First-principles data

formula & symmetry & system & functional & remark & result & measured \\
\hline
Ti2Ag & No. 139 & - & OFR2 & - & formation energy per atom -0.06 eV atom⁻¹ & formation enthalpy = -6.901 kJ/mol (powder, direct synthesis calorimetry) \\
PtBiTe & Pmn21 & - & HSE06 & - & theoretical VBM–CBM gap 0.00 eV & PtBiTe (pyrite type): band gap = 0 eV (a metal, no gap) \\
CaV2O6 & No. 12 & -0.5% [001] uniaxial strain & PBEsol & - & frequency of the lowest Γ-point optical mode (negative values denote imaginary frequencies) 95.45 cm-1; direction-averaged optical dielectric constant 3.864; static refractive index n(0) averaged over directions 1.966 & - \\
GeSi2 & P3m1 & +1.2% uniaxial strain along [0001] & r2SCAN & - & mean strain normal to the load axis -0.178 % & - \\
ordered Mg2In0.5Ga0.5SbN4 & No. 6 & - & PBEsol & doubtful & direction-averaged optical dielectric constant 5.976; static refractive index n(0) averaged over directions 2.445 & - \\
Sr2AgMg & No. 38 & - & r2SCAN & - & formation energy per atom -0.14 eV atom⁻¹ & - \\
NiAs-type SnCu & P63/mmc & +1.2% biaxial strain in the (10-10) plane & r2SCAN & without LO-TO splitting & highest Γ-point phonon frequency 215 cm-1 & - \\
Rb2NaInCl6 & Fm-3m & - & LDA & - & absorption edge at α = 10 μm⁻¹ 4.614 eV; reflectance (589 nm) 9.274 %; real refractive index (589 nm) 1.876; extinction coefficient at 589 nm 0.000; real refractive index (193 nm) 2.655; extinction coefficient at 193 nm 0.293 & - \\
Y2WN4 & Fddd & - & r2SCAN & - & total (electronic + ionic) dielectric constant 17.9 & - \\
RbBr3 & No. 2 & in the KBr3 lattice & GW (G0W0 from PBE) & - & theoretical smallest direct gap 4.070 eV & - \\
TiNb5 & No. 65 & at 7.5 GPa & r2SCAN+SOC & - & mean atomic volume 17.1 Å³ per atom & - \\
Au2GeSSe2 & No. 36 & - & PET-OMat-S (machine-learned potential) & doubtful: it relaxed to a cell whose proportions differ from the given one's by over 8% & frequency of the lowest Γ-point optical mode (negative values denote imaginary frequencies) 25.80 cm-1 & - \\
ScCuS2 & No. 113 & - & PET-OMAD-S (machine-learned potential) & - & mean atomic volume 17.0 Å³ per atom & ScCuS2 (P3m1): volume = 18.40 Å³/atom (diffraction) \\
ordered Sn0.5Ge0.25Si0.25 & No. 156 & - & rSCAN & doubtful: it includes the strain energy of another functional's geometry & formation energy per atom 0.21 eV atom⁻¹ & - \\
Cr2Mn3Al & No. 123 & +3% (001) biaxial strain, out-of-plane dimension fixed & HSE06 & without LO-TO splitting & highest Γ-point phonon frequency 421 cm-1 & - \\
ZnAlBO4 & No. 82 & - & r2SCAN & doubtful & direction-averaged hole mass mh (harmonic mean) 7.701 mₑ & - \\